## cubic Mn3Ga (110) (Fm-3m), 4.0 Å slab
PET-OMat-S (machine-learned potential) results
remark: not the ground state
surface energy: 1.7 J/m²

## Ti3MoCN3 (Amm2), Bi-on-Mo substitution, substituted fraction x = 1/4
r2SCAN meta-GGA results
density of states within about 0.4 eV of the Fermi level: 0.320 states/eV per atom

## VWCrN3 (P3m1), C-on-N substitution (next to 3 Cr and 3 W), with 8.33% carbon
r2SCAN meta-GGA results
lattice constant a: 2.792 Å
lattice constant c: 8.038 Å
mean distance from the doped site to its 6 nearest neighbours: 2.102 Å
change in volume per atom: 0.114 %

## PtPBr (P3m1)
rev-vdW-DF2 results
density of states within about 0.4 eV of the Fermi level: 0.180 states/eV per atom

## VTaNbC3 (P3m1), neutral V vacancy, 24-atom cell, from the pure elements
DFT-LDA results
defect formation energy: 5.0 eV

## zinc-blende GaN (110), 8.1 Å slab
HSE06@PBE results
calculated smallest direct gap: 2.832 eV
experiment: bulk GaN (cubic, F-43m): band gap = 3.3 eV

## Si3CGe2 (P3m1)
DFT (PBE) results
density of states within about 0.2 eV of the Fermi level: 0.132 states/eV per atom

## Sb2Se2Te, 2D slab
SCAN results
calculated band gap: 0.9 eV

## Ag3Pt (111) (Pm-3m), 6.9 Å slab
r2SCAN meta-GGA results
work function: 4.7 eV

## RbLaCl4 (11-20) (R-3m), 5.1 Å slab
PBE0@PBE results
remark: doubtful
calculated band gap: 8.7 eV

## diamond cubic Si (001), 14.9 Å thick hydrogen-passivated film
HSE06@PBE results
calculated smallest direct gap: 1.592 eV
experiment: bulk Si (Fd-3m): smallest direct gap = 3.4 eV (298 K, at Γ)

## hcp Tc (P63/mmc), (0001) surface, 4.4 Å film
PW91 results
density of states within about 0.2 eV of the Fermi level: 1.133 states/eV per atom

## ScTiC2 (R-3m), Hf-on-Sc substitution, with 14.3% hafnium
DFT (PBEsol) results
density of states within about 0.4 eV of the Fermi level: 0.380 states/eV per atom

## Ni2GeSi (P21)
DFT (PBEsol) results
density of states within about 0.2 eV of the Fermi level: 0.357 states/eV per atom

## Sn5Si3Ge2 (R3m)
AM05+SOC results
calculated band gap: 0.0 eV

## InScN2 (P3m1)
DFT (PBEsol) results
calculated smallest direct gap: 1.440 eV

## W3MoSi8 (P2/m)
DFT (PBEsol) results
density of states within about 0.4 eV of the Fermi level: 0.127 states/eV per atom

## LuCuS2 (P3m1)
DFT (PBEsol) results
volume: 19 Å³ per atom
experiment: LuCuS2 (Pnma): volume = 20.06 Å³/atom (diffraction)

## Ru5Si3 (100) (Pbam), 10.4 Å slab
BLYP results
calculated band gap: 0.0 eV

## baddeleyite-type HfO2 (010), 10.4 Å slab
DFT-LDA results
remark: doubtful: it includes the strain energy of another functional's geometry
surface energy: 2.9 J/m²

## TiSnSe4 (Imma)
MACE-MPA-0 (machine-learned potential) results
bulk modulus: 27 GPa

## Ru2CoCuAl2 (Cmmm)
MACE-MPA-0 (machine-learned potential) results
lowest optical phonon at the zone centre (negative if imaginary): 80.31 cm⁻¹

## cubic SrCl2, Hg-on-Sr substitution, substituted fraction x = 1/16
r2SCAN meta-GGA results
substitution energy: 6.8 eV

## TiS2 (I41/amd)
DFT (PBEsol) results
calculated gap between filled and empty levels: 0.000 eV